{"formula": "2H-SiC", "case": "-0.5% uniaxial strain along [0001]", "xc": "DFT (LDA)", "calculated E_gap [eV]": 2.2, "experimental value": "unstrained SiC (P63mc): band gap 3.33 eV (optical)"}
{"formula": "LiCo3C", "sg": "Pm-3m", "case": "spins ferromagnetic", "xc": "RPBE", "magnetization M [μB/atom]": 0.4}